Simulation summary

1. Se (P3₁21), biaxially strained by +1.5% in the (0001) plane: SCAN calculated min. direct gap 0.891 eV [experiment: unstrained Se (P3221): smallest direct gap = 1.95 eV (at an unstated temperature)]
2. Li₂TaNbO₆ (R3): HSE06@PBE calculated min. direct gap 5.588 eV
3. TaNbSe₅ (Cm), uniaxial strain ε = +3% along [001]: SCAN calculated min. direct gap 0.793 eV
4. rock-salt CaSe (Fm-3m): HSE06@PBE calculated min. direct gap 4.175 eV [experiment: smallest direct gap = 4.9 eV (NaCl type, single crystal, 2 K, direct gap at X point)]
5. Li3VO4 (Pmn21), at 12 GPa: HSE calculated min. direct gap 4.829 eV [experiment: Li3VO4 (Pmn21) at ambient pressure: optical gap = 3.87 eV (single crystal, UV-visible transmission edge)]
6. Y₂AlN₃ (R3): LDA calculated min. direct gap 2.560 eV
7. CuI (P3m1): HSE calculated min. direct gap 2.849 eV [experiment: CuI (F-43m): band gap = 3.1 eV (approximate value)]
8. HfSi₅C₆ (P3m1): SCAN calculated min. direct gap 1.584 eV
9. Zn₂SnTe₃ (P3m1): HSE06@PBE calculated min. direct gap 1.549 eV
10. Mg2ZnO3 (P-3m1), -3.6% uniaxial strain along [0001], other dimensions held: PBE0 calculated min. direct gap 5.893 eV
11. TiO₂ (Pnma), shear strain of +1.5% between the [100] and [010] directions: r²SCAN calculated min. direct gap 3.761 eV [experiment: unstrained TiO2 (anatase, I41/amd): smallest direct gap = 3.98 eV (experiment quoted from earlier work)]
12. cubic ZnIn2S4 (Fd-3m): GGA-PBEsol calculated min. direct gap 1.387 eV [experiment: ZnIn2S4 (hexagonal, P63mc): band gap = 2.4 eV (powder, UV-vis diffuse reflectance)]